DFT results

α-quartz silicon dioxide in P3$_{2}$21 was studied in LDA, where its calculated smallest direct gap equals 5.786 eV. Experiment gives SiO2 (P42/mnm) an optical gap of 8.75 eV (single crystal, 290 K, optical absorption threshold).
YInSc2Al2N6 in C2 (+1.6% uniaxial strain along [010], other dimensions held) was studied in PBE, where its calculated smallest direct gap equals 1.953 eV.
Within HSE06@PBE, Mg2SSe in P4/mmm is found to have a calculated smallest direct gap of 3.260 eV.
InS (indium monosulfide) in P$\bar{6}$m2 was studied in PBE0@PBE, where its calculated smallest direct gap equals 2.148 eV. Measurements on InS (orthorhombic, Pnnm) find a smallest direct gap of 2.58 eV (single crystal, 10 K, optical absorption).
Within RPBE+D3, ordered GaTe$_{0.25}$Se$_{0.75}$ in P3m1 (-3% biaxial strain in the (0001) plane) is found to have a calculated smallest direct gap of 0.762 eV.
marcasite-type osmium diantimonide (+1% uniaxial strain along [100]) was studied in GLLB-SC, where its calculated smallest direct gap equals 0.881 eV.
Within PBE0, La$_{4}$MgOS$_{6}$ in P6$_{3}$mc (+3% uniaxial strain along [0001]) is found to have a calculated smallest direct gap of 4.597 eV.
Within HSE06@PBE, HfO$_{8}$Si$_{2}$Zr in Amm2 is found to have a calculated smallest direct gap of 4.783 eV.
Within GW (G0W0 from PBEsol), NaOH (sodium hydroxide) in P2$_{1}$/m is found to have a calculated smallest direct gap of 6.258 eV.
Ca2SnO4 in Pbam was studied in HSE06@PBE, where its calculated smallest direct gap equals 4.524 eV. Measurements on it find a band gap of 5.05 eV.
SnO$_{2}$ (stannic oxide) in P3$_{1}$21 was studied in PBE, where its calculated smallest direct gap equals 1.842 eV. Experiment gives SnO2 (P42/mnm) a band gap of 3.3 eV (powder, diffuse-reflectance absorption edge).
Within HSE06@PBE, ordered Ga$_{0.75}$Al$_{0.25}$N in P$\bar{4}$3m (+0.5% uniaxial strain along [111]) is found to have a calculated smallest direct gap of 3.361 eV. Experiment gives Ga0.75Al0.25N (alloy, P63mc) a band gap of 3.95 eV (film, 106 nm, 300 K, spectroscopic ellipsometry).
C3Si2 in R3m was studied in GFN1-xTB (tight binding), where its calculated smallest direct gap equals 1.495 eV.
Li$_{2}$NbO$_{6}$Ta in C2 was studied in PBE, where its calculated smallest direct gap equals 3.905 eV.
Within PBE0@PBE, HgSe$_{2}$Te$_{2}$Zn$_{3}$ in Pmm2 is found to have a calculated smallest direct gap of 1.907 eV.
Within r2SCAN+D3(BJ), ordered Cd$_{0.5}$Hg$_{0.5}$Se in P$\bar{4}$m2 is found to have a calculated smallest direct gap of 0.162 eV.
Within PBEsol+D3(BJ), GeSiO4 in Cmmm (+2.4% uniaxial strain along [001], other dimensions held) is found to have a calculated smallest direct gap of 2.482 eV.
FeF2 in P42/mnm was studied in HSE06, where its calculated smallest direct gap equals 3.885 eV and its max. atomic spin moment m$_{s}$ equals 3.427 Bohr magnetons. Experimentally, it has an ordered moment of 3.93 μB (rutile, single crystal, for Fe, high-energy nonresonant magnetic x-ray diffraction).
CF$_{5}$Y$_{3}$ in P$\bar{6}$2m was studied in GLLB-SC, where its calculated smallest direct gap equals 2.798 eV.
Within PBEsol, ordered K$_{0.8}$Na$_{0.2}$Cl in R$\bar{3}$m is found to have a calculated smallest direct gap of 4.799 eV.
Within PBE, Al$_{2}$LaO$_{6}$Y in P4/mmm (at 2.5 GPa) is found to have a calculated smallest direct gap of 3.534 eV.
ordered Mg$_{0.5}$Zn$_{0.5}$Te in P$\bar{4}$m2 was studied in PW91, where its calculated smallest direct gap equals 1.608 eV.
A sheet of TiSn2S6 (+1.5% biaxial strain in its plane) was studied in TPSS, where its calculated smallest direct gap equals 1.078 eV.
alpha-gallium(III) oxide in R$\bar{3}$c (+2% uniaxial strain along [0001]) was studied in HSE06@PBE, where its calculated smallest direct gap equals 4.472 eV. In the lab, unstrained Ga2O3 (α (corundum), R-3c) shows a smallest direct gap of 5.3 eV.
ordered Cd$_{0.5}$Zn$_{0.5}$S in P$\bar{4}$m2 (-4.5% biaxial strain in the (001) plane) was studied in HSE06, where its calculated smallest direct gap equals 2.071 eV.
Within HSE06@PBE, AgF$_{4}$Sb in Cmmm is found to have a calculated smallest direct gap of 3.609 eV.
ordered TlCl$_{0.25}$Br$_{0.75}$ in Cmmm was studied in HSE06@PBE, where its calculated smallest direct gap equals 2.640 eV.
Within PBE+D3(BJ), ordered Ge$_{2.5}$Si$_{0.5}$N$_{4}$ in R$\bar{3}$m (+3% biaxial strain in the (0001) plane, other dimensions held) is found to have a calculated smallest direct gap of 1.303 eV.
1T-tin(IV) selenide was studied in HSE03, where its calculated smallest direct gap equals 1.365 eV. In the lab, it shows a smallest direct gap of 1.62 eV (optical measurement).
CuAu-ordered GaP$_{0.5}$As$_{0.5}$ in P$\bar{4}$m2 was studied in GW (G0W0 from PBE), where its calculated smallest direct gap equals 2.036 eV. In the lab, GaP0.5As0.5 (alloy, F-43m) shows a smallest direct gap of 2.04 eV (polycrystal, 1e+17 carriers per cm³, 300 K, electroreflectance).
Within LDA, Al$_{2}$GaInP$_{4}$ in Pm is found to have a calculated smallest direct gap of 1.221 eV.
Within rev-vdW-DF2, ordered W$_{0.25}$Mo$_{0.75}$S$_{2}$ in Pmm2 (on the lattice of WMo3Se8) is found to have a calculated smallest direct gap of 1.081 eV.